HfZrP2I2 (Pm)
functional: LDA
volume: 25.3 Å³ per atom

W (Im-3m)
functional: SevenNet-0 (machine-learned potential)
volume: 16.2 Å³ per atom
experiment: volume 15.85 Å³/atom (298 K, diffraction)

spinel CdAl2O4 (Fd-3m)
functional: LDA
volume: 10.3 Å³ per atom

W2S3O3 (Fmmm)
functional: PET-MAD-S 1.6 (machine-learned potential)
volume: 18.8 Å³ per atom

In2GaP3 (Imm2)
functional: PBEsol
volume: 23.5 Å³ per atom

alpha-GeTe (R3m)
functional: PBEsol
volume: 26.1 Å³ per atom
experiment: GeTe (Fm-3m): volume 27.16 Å³/atom (diffraction)

zinc-blende GaP
functional: r²SCAN
volume: 20.2 Å³ per atom
experiment: volume 20.24 Å³/atom (diffraction)

trigonal Te (P3121)
functional: SevenNet-l3i5 (machine-learned potential)
volume: 35.4 Å³ per atom
experiment: volume 34.00 Å³/atom (diffraction)

RuSe2 (Pa-3)
functional: PBEsol
volume: 17.3 Å³ per atom
experiment: volume 17.41 Å³/atom (diffraction)

ordered ZnTe0.5Se0.5 (P-4m2)
functional: Stillinger-Weber (force field)
volume: 25.6 Å³ per atom

AuInTe2 (R3m)
functional: PBEsol
volume: 32.9 Å³ per atom

ordered NiGe0.5Si0.5 (Pmn21)
functional: PBE
volume: 13.0 Å³ per atom

Si2CGe (Pmn21)
functional: SevenNet-0 (machine-learned potential)
volume: 14.9 Å³ per atom

Pb6SSe2Te3 (C2/m)
functional: PBEsol
volume: 30.2 Å³ per atom

Cd6SeS5 (P31m)
functional: Stillinger-Weber (force field)
volume: 25.3 Å³ per atom

γ-AlH3
functional: revPBE+D3(BJ)
volume: 8.9 Å³ per atom
experiment: volume 9.52 Å³/atom (293 K, diffraction)

chalcopyrite AgAlTe2
functional: MACE-MPA-0 (machine-learned potential)
volume: 31.7 Å³ per atom
experiment: volume 29.31 Å³/atom (diffraction)

ordered BaTe0.5Se0.5 (P4/mmm)
functional: MACE-MPA-0+D3(BJ) (machine-learned potential)
volume: 39.4 Å³ per atom

ZrTiN2 (Pmmn)
functional: PET-OMat-S (machine-learned potential)
volume: 10.9 Å³ per atom

hcp Sc
functional: SevenNet-l3i5 (machine-learned potential)
volume: 24.7 Å³ per atom
experiment: volume 24.81 Å³/atom (diffraction)

In3Ga2P4As (Imm2)
functional: PET-OMAD-S+D3(BJ) (machine-learned potential)
volume: 23.0 Å³ per atom

TaNb2N3 (Amm2)
functional: PBEsol
volume: 10.6 Å³ per atom

ZrTiSi2O8 (P1)
functional: PBEsol
volume: 21.4 Å³ per atom

SrCu2Ga (R-3m)
functional: PET-OMat-S (machine-learned potential)
volume: 21.2 Å³ per atom
experiment: volume 20.96 Å³/atom (diffraction)

BaSnHf2O6 (P4/mmm)
functional: MACE-MPA-0 (machine-learned potential)
volume: 14.6 Å³ per atom

Co3Cu (C2/m)
functional: PET-OMat-S (machine-learned potential)
volume: 11.1 Å³ per atom

Ta5Sb2As2 (C2/m)
functional: PET-OMAD-S (machine-learned potential)
volume: 19.1 Å³ per atom

ZrTi3S6O2 (Amm2)
functional: PBE+U
volume: 18.5 Å³ per atom

ordered PtGe0.25Si0.75 (Pm)
functional: PBE
volume: 15.8 Å³ per atom

Sr (Fm-3m)
functional: SevenNet-l3i5 (machine-learned potential)
volume: 54.8 Å³ per atom
experiment: volume 56.32 Å³/atom (diffraction)

Sn2S3Se (C2/m)
functional: PET-MAD-S 1.6+D3(BJ) (machine-learned potential)
volume: 23.8 Å³ per atom

Pb2SeS (P4/mmm)
functional: SevenNet-0 (machine-learned potential)
volume: 28.6 Å³ per atom